1. hafnium oxide HfO2 (#12): PBE0 (remark: without LO-TO splitting) maximum zone-center phonon frequency (no LO-TO splitting) 847 cm-1 [experimental value: HfO2 (P21/c): highest zone-centre phonon = 773 cm⁻¹ (Raman scattering)]
2. FeCr(BO3)2 (#148): r2SCAN+U K0 205 GPa
3. magnesium rhenium silicide Mg2Re4Si5 (#72), (1 2 1) facet: r²SCAN workfunction 4.1 eV
4. ytterbium osmium hydride Yb2OsH6 (#225): r²SCAN enthalpy of formation -0.7 eV/atom
5. NbTeS4 (Cmc21): vdW-DF3-opt2 net magnetic moment μ 0.0 μB per atom
6. TlCu3In6SiTe13 (P1): r2SCAN+rVV10 calculated smallest direct gap 0.90 eV
7. NbTe3I (#15), (0 1 0) facet: r2SCAN+rVV10 ionization potential 4.7 eV
8. indium sulfide InS (#58): r2SCAN with the gap of HSE06, with independent particles largest principal static electronic refractive index n(0) 2.95, WDD single-effective-oscillator energy Eo 4.3 eV
9. barium lead selenide BaPb4Se5 (#87): r2SCAN+rVV10 net magnetic moment μ 0.0 μB per atom
10. Si3Te2O12 (#148), (2-1-13) facet: r²SCAN specific surface energy 1.2 J/m^2
11. SnICl (#156): Meep, on r2SCAN with the gap of HSE06 wire-grid polarizer extinction ratio at 248 nm 42.3 dB, transmittance of the wire-grid polariser at a wavelength of 248 nm 39 %
12. aluminum antimonide AlSb (#216): HSE06 calculated band gap 1.8 eV [experimental value: band gap = 1.6 eV]
13. Ba5V3O12I (#176), temperature: 300: Boltzmann equation in PET-MAD, on a structure that the potential relaxed and DFT didn't mean LTC at 300 K (phonon Boltzmann equation, machine-learned force field) 0.79 W/m-K, κL along the highest-κL direction (BTE, MLIP, 300 K) 1.10 W/m-K, lattice thermal conductivity along the least conductive direction at 300 K (BTE, machine-learned potential) 0.64 W/m-K, anisotropy factor κ_lat(max)/κ_lat(min) at T = 300 K from the BTE with MLIP force constants 1.72, average lattice thermal conductivity without isotope scattering at 300 K from the Boltzmann transport equation with a machine-learned interatomic potential 0.80 W/m-K, average phonon broadening relative to mode frequency at 300 K from the BTE with a machine-learning force field 7.10 %
14. aluminum titanium oxide AlTiO3 (#155): r²SCAN net magnetic moment μ 0.2 μB per atom
15. HfZrO4 (Pmma), temperature: 300: r²SCAN κL along c at 300 K (r2SCAN-BTE) 6.28 W/m-K
16. XeF2 (#139): r2SCAN+rVV10 density 4.64 g/cm3, E_compound − E_competing phases -24 meV/atom, cohesive energy Ec 1.26 eV/atom [experimental value: density = 4.32 g/cm³ (tetragonal, single crystal, from unit cell, X-ray and neutron diffraction)]
17. CaScAg2 (P4/mmm): PBEsol enthalpy of formation -0.3 eV/atom
18. VAsO5 (#85), temperature: 300: Boltzmann equation in PET-MAD, on a structure that the potential relaxed and DFT didn't mean LTC at 300 K (phonon Boltzmann equation, machine-learned force field) 7.27 W/m-K, κL along the highest-κL direction (BTE, MLIP, 300 K) 10.02 W/m-K, lattice thermal conductivity along the least conductive direction at 300 K (BTE, machine-learned potential) 1.77 W/m-K, anisotropy factor κ_lat(max)/κ_lat(min) at T = 300 K from the BTE with MLIP force constants 5.68, average lattice thermal conductivity without isotope scattering at 300 K from the Boltzmann transport equation with a machine-learned interatomic potential 7.28 W/m-K, average phonon broadening relative to mode frequency at 300 K from the BTE with a machine-learning force field 1.81 %
19. Rb2Si4O9 (#2), (0 0 1) facet: r²SCAN specific surface energy 0.2 J/m^2
20. intermetallic UAu2Sn (#139): r²SCAN maximum local magnetic moment 2.48 μB, saturation magnetisation μ_0M_s 0.00 T, absolute value of the spin polarization at EF 0.00 %, ferromagnetic stabilization energy relative to the lowest competing magnetic order -42 meV per magnetic atom
21. Rb4Al2O5 (P21/c), temperature: 300: Boltzmann equation in r2SCAN mean relative phonon linewidth at 300 K (r2SCAN) 14.1 %
22. La2Se3O9 (#2), temperature: 300: Boltzmann equation in PET-MAD, on a structure that the potential relaxed and DFT didn't mean LTC at 300 K (phonon Boltzmann equation, machine-learned force field) 1.03 W/m-K, κL along the highest-κL direction (BTE, MLIP, 300 K) 1.31 W/m-K, lattice thermal conductivity along the least conductive direction at 300 K (BTE, machine-learned potential) 0.85 W/m-K, anisotropy factor κ_lat(max)/κ_lat(min) at T = 300 K from the BTE with MLIP force constants 1.53, average lattice thermal conductivity without isotope scattering at 300 K from the Boltzmann transport equation with a machine-learned interatomic potential 1.04 W/m-K, average phonon broadening relative to mode frequency at 300 K from the BTE with a machine-learning force field 4.50 %
23. intermetallic Nd5Bi3 (#193), (10-10) facet: r2SCAN+rVV10 workfunction 3.6 eV
24. MgMnS2 (Pmn21): r2SCAN+rVV10, for one domain at 0 K absolute value of the piezoelectric charge constant d33 along the c axis 6.4 pC/N
25. Cu3SiS4 (#121): r²SCAN electrical resistivity at 300 K 59 uOhm cm
26. Ba2TiNbO6 (Fm-3m), (100) surface: r²SCAN specific surface energy 1.2 J/m^2
27. calcium magnesium telluride Ca2MgTe3 (#164), element: Te: r²SCAN mean screening shift of the Te 3d5/2 core level 1.26 eV
28. Ga6GeAs4TeSe4 (#1), wavelength: 580, thickness: 500, diameter: 5, bias: 0, gap: HSE06, bands: semilocal: a photodiode's simulation (drift-diffusion, with HSE06's gap and AMSET on r2SCAN's bands) photodetector bandwidth 42.22 GHz, quantum efficiency under 580 nm illumination 99 %, bandwidth-efficiency product (BEP) 41.59 GHz, J_sat 6880.9 A/cm²
29. HP-Bi2O3 (#159): r2SCANh optical dielectric constant 5.97, lowest optical phonon frequency ω_opt(Γ) -24 cm-1, highest Γ-point phonon frequency including LO–TO splitting 630 cm-1
30. intermetallic TaRu7 (#187): r²SCAN atomic volume 14 Å³/atom
31. intermetallic SmPd5Ag4 (#123): r²SCAN atomic volume 17 Å³/atom
32. intermetallic Au2Zn3 (#139), (1 1 2) facet: r²SCAN specific surface energy 0.8 J/m^2